Computed values

Task: estimate the PBEsol result for CuHf5Sn3 (space group P63/mcm) (+2% (0001) biaxial strain, out-of-plane dimension fixed).
Answer: ⟨dNN⟩ 2.817 Å, shortest center-to-vertex distance in the Sn coordination polyhedron 2.962 Å and longest Sn–X distance (X = first-shell neighbor) 3.649 Å

Task: estimate the PET-OMat-S+D3(BJ) (machine-learned potential) result for ordered In0.25Ga0.75N (space group Amm2) (-0.5% equibiaxial strain in (010)).
Answer: cell volume per atom 12.5 Å³/atom

Q: What does HSE06@PBE give for a two-dimensional structure of SnO (stannous oxide)?
A: The electron affinity (EA) is 2.65 eV.

Task: estimate the r2SCAN+D3(BJ)-ATM result for MoNbS2Se2 (space group P3m1) (remark: doubtful: it includes the strain energy of another functional's geometry).
Answer: formation energy from the elements -0.99 eV/atom

Q: What does r²SCAN give for 1T-platinum ditelluride (-1.5% equibiaxial strain in (10-10))?
A: The density of electronic states g(E) within roughly 0.2 eV on either side of the Fermi level is 0.367 states/eV per atom, the ⟨vF⟩ is 5.247 10⁵ m/s, the E_strain is 3.237 meV per atom and the avg. in-plane stress (+ = tension) is -1.348 GPa.

Q: What does PBEsol give for Co2CuInO4 (space group C2/m) (-1% equibiaxial strain in (001))?
A: The a-axis lattice constant is 12.24 Å, the b is 2.814 Å, the unit-cell edge length c is 4.916 Å, the theoretical density is 7.108 g/cc, the ⟨dNN⟩ is 1.932 Å and the shortest center-to-vertex distance in the Cu coordination polyhedron is 2.016 Å.

Q: What does r²SCAN give for half-Heusler BiGdNi?
A: The Poisson's ratio (Voigt–Reuss–Hill average) is 0.244, the polycrystalline longitudinal sound velocity is 3.833 km s⁻¹, the transverse sound velocity vt of the polycrystalline aggregate is 2.230 km s⁻¹ and the Debye temperature from elastic wave velocities is 259.6 K.

Q: What does PBEsol give for ZrAl3-type Pd3Tl (space group I4/mmm) (+1% equibiaxial strain in (110))?
A: The cell volume per atom is 16.3 Å³/atom.

Q: What does r²SCAN give for CN3V4 (space group P3m1) (pressurized to 4.5 GPa)?
A: The cell volume per atom is 10.6 Å³/atom.

Task: estimate the r²SCAN result for CoGe2Ni3Si2 (space group Pm) (+1% axial strain in the [001] direction).
Answer: a-axis lattice constant 5.283 Å, b 3.250 Å, unit-cell edge length c 5.820 Å, theoretical density 7.252 g/cc, ⟨dNN⟩ 2.293 Å and shortest center-to-vertex distance in the Co coordination polyhedron 2.240 Å

Q: What does MACE-MPA-0 (machine-learned potential) give for NbO4Zr (space group Pc)?
A: The formation energy from the elements is -3.00 eV/atom.

Q: What does PBEsol give for C15 LaPt2?
A: The theoretical density is 15.14 g/cc, the ⟨dNN⟩ is 2.895 Å, the a-axis lattice constant is 7.743 Å and the mean La-site bond distance (CN = 16) is 3.246 Å.
Experiment gives LaPt2 (Fd-3m) a = 7.781 Å (diffraction).

Q: What does PBE give for Ag3Li3Sn2 (space group Pmm2) (-4.5% (001) biaxial strain, out-of-plane dimension fixed)?
A: The density of electronic states g(E) within roughly 0.2 eV on either side of the Fermi level is 0.270 states/eV per atom, the E_strain is 32.45 meV per atom and the avg. in-plane stress (+ = tension) is -7.022 GPa.

Q: What does PBE+U give for CrI6O18Sr (space group R3)?
A: The a-axis lattice constant is 11.21 Å and the unit-cell edge length c is 11.35 Å.

Task: estimate the EAM (force field) result for FeNi7 (space group Cmmm) (-1.2% axial strain in the [001] direction).
Answer: E_strain 1.093 meV per atom and axial stress under uniaxial loading (tensile positive) -2.752 GPa

Task: estimate the GFN1-xTB (tight binding) result for wurtzite GaN (space group P63mc).
Answer: polycrystalline shear modulus in the Voigt-Reuss-Hill approximation 52.92 GPa, VRH Young's modulus 134.5 GPa, C11 175.8 GPa, C12 64.61 GPa, C13 49.38 GPa and C33 201.0 GPa
Experimentally, it has a shear modulus of 118 GPa, a Young's modulus of 323 GPa (single crystal, 298 K), a C11 of 377 GPa (hexagonal, single crystal), a C12 of 145 GPa (wurtzite, single crystal, bulk), a C13 of 106 GPa (single crystal, 300 K) and a C33 of 398 GPa (single crystal, 300 K).

Q: What does rigid-ion Morse (force field) give for Ba3O9Sn2Zr (space group Cmmm) (-0.75% equibiaxial strain in (001))?
A: The cell volume per atom is 14.1 Å³/atom.

Task: estimate the rev-vdW-DF2 result for h-BN (space group P63/mmc) (-4.5% biaxial strain in the (0001) plane).
Answer: E_strain 137.8 meV per atom and avg. in-plane stress (+ = tension) -60.80 GPa

Q: What does rev-vdW-DF2 give for C3GePb4 (space group P3m1)?
A: The theoretical density is 8.887 g/cc, the ⟨dNN⟩ is 2.371 Å, the a-axis lattice constant is 3.889 Å, the unit-cell edge length c is 13.38 Å and the mean first-shell distance at the Pb site is 2.347 Å.

Q: What does PBE give for NbO8Si2Zr (space group I-4m2) (+1.5% equibiaxial strain in (110))?
A: The density of electronic states g(E) within roughly 0.4 eV on either side of the Fermi level is 0.249 states/eV per atom.

Q: What does r²SCAN give for a two-dimensional structure of PtSe2 (platinum diselenide)?
A: The ionization energy is 5.95 eV.

Q: What does LDA give for ordered Zr0.5Ti0.5NbSi2 (space group Pmm2) (remark: doubtful: it includes the strain energy of another functional's geometry)?
A: The formation energy from the elements is -0.51 eV/atom.

Task: estimate the revTPSS result for AlSe3Y (space group Imma).
Answer: calculated band gap Eg 0.76 eV

Task: estimate the PET-OMAD-S (machine-learned potential) result for Cd4Hg2SSe5 (space group P3m1).
Answer: formation energy from the elements -0.45 eV/atom

Q: What does PBEsol+D3(BJ) give for a sheet of InGaSe2?
A: The calculated band gap Eg is 1.80 eV.

Task: estimate the PBE result for ordered NiSi0.25Ge0.75 (space group Pm).
Answer: density of electronic states g(E) within roughly 0.2 eV on either side of the Fermi level 0.283 states/eV per atom

Q: What does PBEsol give for DyTh (space group Pm-3m) (remark: not the ground state)?
A: The max. atomic spin moment ms is 4.699 μ_B.

Task: estimate the PBE result for AlGa3In3Sb7 (space group R3m).
Answer: formation energy from the elements -0.13 eV/atom

Task: estimate the r²SCAN result for C6Nb2TaTi3 (space group P-6m2).
Answer: density of electronic states g(E) within roughly 0.4 eV on either side of the Fermi level 0.368 states/eV per atom

Q: What does PBE+U give for F12Ni3Sb (space group Im-3m)?
A: The magnetization M is 0.31 μB/atom.

Task: estimate the SevenNet-l3i5 (machine-learned potential) result for ordered W0.75Mo0.25O3 (space group P4/mmm) (under uniaxial strain of -3% in the [001] direction, other dimensions fixed).
Answer: E_strain 25.42 meV per atom and axial stress under uniaxial loading (tensile positive) -19.73 GPa

Q: What does SevenNet-0 (machine-learned potential) give for CN2NbW2 (space group P3m1)?
A: The C44 is 50.84 GPa, the Poisson's ratio (Voigt–Reuss–Hill average) is 0.360, the polycrystalline longitudinal sound velocity is 5.800 km s⁻¹, the transverse sound velocity vt of the polycrystalline aggregate is 2.711 km s⁻¹ and the Debye temperature from elastic wave velocities is 411.6 K.